Simulation summary

PBEsol+DMFT gives rhombohedral CoRhSnTi in #160 a maximum dynamically screened moment of a d shell in the paramagnetic state of 1.044 Bohr magnetons and a largest unscreened (instantaneous) d-shell local moment of 1.581 Bohr magnetons.
M06-2X predicts that triclinic C14H12O8S4 in #2 (+3.6% strain along [100], no Poisson relaxation) has a computed smallest valence-to-conduction band gap at the same k-point of 4.138 eV.
DFT-HSE06 predicts that monoclinic AgBaCrTe3 in #11 (AFM, alternating (010) planes) has a magnetic moment per atom of 0.00 μB per atom.
DFT-r2SCAN predicts that PdNi3Au3In5 in P3m1 has a cell length a of 5.375 Å, a lattice constant c of 9.138 Å, a ρ_calc of 10.51 g/cm^3 and a mean distance to the closest neighbouring atom of 2.656 Å.
DFT-PBEsol gives YAgCuSn in F-43m (remark: doubtful) a mean Fermi velocity ⟨vF⟩ of 8.427 10⁵ m/s.
HSEsol gives monoclinic C8H7SbTe2 in #4 a computed electronic band gap of 1.05 eV.
PET-OMat-S (machine-learned potential) predicts that HfNbMnFe in F-43m has a speed of sound (longitudinal, polycrystalline) of 5.271 km/s, a transverse sound velocity vt of the polycrystalline aggregate of 2.748 km/s and an elastic Debye temperature θD of 371.9 K.
BLYP gives Pt2IrNiSi4 in Pm a heat of formation of -0.48 eV/atom.
PET-OMAD-S (machine-learned potential) gives rhombohedral Li3Na2P2Rb in #166 a wavenumber of the lowest-lying optical phonon at the Brillouin zone centre (negative if imaginary) of -83.70 1/cm.
DFT (LDA) predicts that tetragonal CsMnO4Rb2 in #121 has a magnetic moment per atom of 0.25 μB per atom.
LDA (VWN) gives a sheet of RePtSe2Te2 a D(E) averaged from about 0.2 eV below to about 0.2 eV above EF of 0.523 states/eV per atom.
SevenNet-0 (machine-learned potential) gives monoclinic Mo2Nb2TaW6 in #8 (-2% equibiaxial strain in (100)) a volume of 16.5 Å³/atom.
DFT-r2SCAN gives bcc cobalt metal a D(E) averaged from about 0.2 eV below to about 0.2 eV above EF of 0.932 states/eV per atom, a mean Fermi velocity ⟨vF⟩ of 5.019 10⁵ m/s, a spin polarization near the Fermi level of -71.61 %, a largest local magnetic moment (spin contribution) of 2.035 Bohr magnetons and a structural energy difference relative to the Pm-3n form of -93.79 meV/atom. Measurements on Co (Im-3m) find an ordered moment of 1.7 μB (film, for Co).
DFT-PBEsol predicts that trigonal CuO6SrTe in #163 ((0001) biaxial strain, ε∥ = +2.4%, ε⊥ = 0) has a D(E) averaged from about 0.4 eV below to about 0.4 eV above EF of 0.515 states/eV per atom, a strain energy of 12.15 meV/atom and an avg. in-plane stress (+ = tension) of 6.062 GPa.
mBEEF gives orthorhombic Co2LiZr2 in #71 an optical reflectivity at a wavelength of 589 nm of 54.91 %, an index of refraction n for 589 nm light of 3.288, an extinction coefficient k at 589 nm of 3.283, an index of refraction n for 193 nm light of 0.839 and an extinction coefficient k at 193 nm of 2.251.
PBEsol+DMFT predicts that tetragonal AgCo2 in #140 (fixed Co2Cu cell) has a maximum dynamically screened moment of a d shell in the paramagnetic state of 1.037 Bohr magnetons, a largest unscreened (instantaneous) d-shell local moment of 1.638 Bohr magnetons and a quasiparticle mass enhancement of 2.882.
DFT-r2SCAN gives monoclinic CaO8P2Ti in #12 (+3.6% equibiaxial strain in (100)) a strong optical absorption onset E_onset at 10 μm⁻¹ of 3.388 eV, an optical reflectivity at a wavelength of 589 nm of 10.74 %, an index of refraction n for 589 nm light of 1.975, an extinction coefficient k at 589 nm of 0.000, an index of refraction n for 193 nm light of 1.731 and an extinction coefficient k at 193 nm of 0.353.
PBEsol+D3(BJ) gives C8H4N2S2 in P21/c a direction-averaged hole mass mh (harmonic mean) of 2.589 m₀.
DFT (LDA) gives high-temperature cubic Ni3Sn a D(E) averaged from about 0.2 eV below to about 0.2 eV above EF of 0.642 states/eV per atom and a mean Fermi velocity ⟨vF⟩ of 5.013 10⁵ m/s.
LAK gives rhombohedral O6Sc3Y in #148 an electron effective mass of 1.41 m₀.
DFT-HSE06 gives trigonal Cl6InPbY in #149 a computed electronic band gap of 4.69 eV.
DFT-PBEsol predicts that monoclinic As2Ga2In3Sb3 in #8 has a heat of formation of -0.13 eV/atom.
DFT-HSE06 predicts that trigonal Fe8Nb3Zn in #156 (remark: not the ground state; doubtful) has a volume of 14.2 Å³/atom.
HSEsol predicts that Cs2NaVClF5 in I4mm (spins alternating (101) planes) has a largest local magnetic moment (spin contribution) of 1.863 Bohr magnetons.
DFT-PBEsol gives cubic AuGeSb in #198 a volume of 21.8 Å³/atom.
DFT-PBEsol gives orthorhombic B4Mn3 in #71 (+1% equibiaxial strain in (010)) a D(E) averaged from about 0.2 eV below to about 0.2 eV above EF of 0.632 states/eV per atom, a spin polarization near the Fermi level of 18.31 %, a largest local magnetic moment (spin contribution) of 1.729 Bohr magnetons, a strain energy of 2.385 meV/atom and an avg. in-plane stress (+ = tension) of 4.826 GPa. Experimentally, unstrained B4Mn3 (Immm) has an ordered moment of 0.44 μB (powder, for Mn, Mn at 4(g) site, neutron diffraction).
AFQMC gives rhombohedral AsInMgSe in #160 a cohesive energy of 3.288 eV/atom.
PBEsol+SOC predicts that hexagonal GaInN2Sc4 in #187 has a D(E) averaged from about 0.2 eV below to about 0.2 eV above EF of 0.525 states/eV per atom.
DFT-r2SCAN gives orthorhombic AlAs2Ga3P2 in #42 (+1% equibiaxial strain in (100)) a volume of 21.8 Å³/atom.
SevenNet-0 (machine-learned potential) predicts that tetragonal Hf3O8W in #115 (remark: without LO-TO splitting) has a highest-frequency Γ mode without LO–TO splitting of 613 1/cm.
DFT-HSE06 predicts that Mn2RuC6N6 in P-31m has a computed smallest valence-to-conduction band gap at the same k-point of 4.524 eV and a largest local magnetic moment (spin contribution) of 4.522 Bohr magnetons.
DFT (LDA) predicts that orthorhombic Co3NbNi3Ta in #38 has a magnetic moment per atom of 0.00 μB per atom.